Calculated properties

According to vdW-DF3-opt2, hexagonal close-packed Tc has an elastic constant C33 of 572 GPa, an elastic constant C44 of 133 GPa and an elastic constant C66 of 136 GPa.

At the HISS level, BaMn2As2 (space group I4/mmm) (on the r2SCAN structure) shows a computed least direct gap of 1.59 eV.

According to HSE06+D3, SbF3 (space group Ama2) has a computed least direct gap of 6.29 eV.

At the rev-vdW-DF2 level, wurtzite CuH shows a bulk modulus of 111 GPa. As measured, CuH (P63mc) has a bulk modulus of 72.5 GPa (298 K, DAC XRD compression).

At the G0W0@HSE06 level, Zn3P2S8 (space group P-4n2) (r2SCAN-optimized structure) shows a computed band gap of 4.4 eV. Experimentally, it has a band gap of 3.12 eV (optical).

At the evGW0 level, Pb5S2I6 (space group C2/m) (using the r2SCAN-rVV10 relaxed structure) shows a computed least direct gap of 2.88 eV. When Pb5S2I6 (C2/m) is measured, the optical gap is 2.0 eV (approximate value, reflection spectra).

At the r2SCAN0 level, Li2SiO3 (space group Cmc2_1) (r2SCAN-optimized structure) shows a computed band gap of 8.3 eV.

At the optB86b-vdW level, Th3P4-type La3Te4 shows a volume of 32 Å³ per atom. Measurements on it find a volume of 31.79 Å³/atom (diffraction).

According to LAK, monoclinic CsH2PO4 (space group P2_1/m) has a longitudinal speed of sound of 3.52 km/s, a transverse speed of sound of 1.80 km/s and a Debye temperature of 236 K.

According to DFT-LDA, Bi2Mo2O9 (space group P21/c) has an electronic permittivity of 5.74.

At the r2SCAN+U, at 300 K with vibrations level, sursassite Mn2Al3Si3O11(OH)3 shows a volume of 9 Å³ per atom. In the lab, Mn2Al3Si3O11(OH)3 (P21/m) shows a volume of 9.33 Å³/atom (diffraction).

At the HSE06 hybrid DFT level, thiospinel CuV2S4 shows a lattice constant a of 9.922 Å. Experimentally, it has a = 9.808 Å (spinel).

At the revPBE level, chalcostibite CuSbS2 shows a lattice constant a of 6.203 Å, a lattice constant b of 3.867 Å and a lattice constant c of 14.710 Å. Experimentally, it has a = 6.018, b = 3.796, c = 14.495 Å (diffraction, on the paper's own axes).

According to vdW-DF3-opt2, K2CuNbS4 (space group Fddd) has a volume of 25 Å³ per atom. As measured, it has a volume of 26.50 Å³/atom (diffraction).

At the revPBE level, CaF2-type CoSi2 shows an energy of formation of -0.4 eV per atom. As measured, CoSi2 (Fm-3m) has a formation enthalpy of -24.6 kcal/mol (298 K).

At the BEEF-vdW, with its ensemble's spread level, USi3 (space group Pm-3m) shows an energy of formation of -0.4 eV per atom. In experiments on it, the formation enthalpy is -128.9 kJ/mol (tellurium reaction calorimetry).

According to BEEF-vdW, Pd(IO3)2 (space group Pbca) has a volume of 18 Å³ per atom. In experiments on it, the volume is 14.76 Å³/atom (293 K, diffraction).

At the DFT-LDA level, CuAl2-type Fe2B shows an energy of formation of -0.3 eV per atom. Experiment gives it a formation enthalpy of -71.13 kJ/mol (298 K).

According to BEEF-vdW, SrIn2As2 (space group P63/mmc) has a bulk modulus of 40 GPa.

According to DFT-LDA, Gd5Si3 (space group P6_3/mcm) has a spin moment of Gd of 7.05 μB.

According to MS2, alpha-KYbW2O8 has a computed least direct gap of 0.75 eV.

At the r2SCANh level, GdCd4O(BO3)3 (space group Cm) shows an energy of formation of -2.2 eV per atom.

At the DFT (PBEsol) level, orthorhombic As2O5 shows an energy of formation of -1.2 eV per atom. Measurements on it find a formation enthalpy of -915.9 kJ/mol (298 K).

At the HSE06 hybrid DFT level, coulsonite (FeV2O4) shows an energy of formation of -2.5 eV per atom.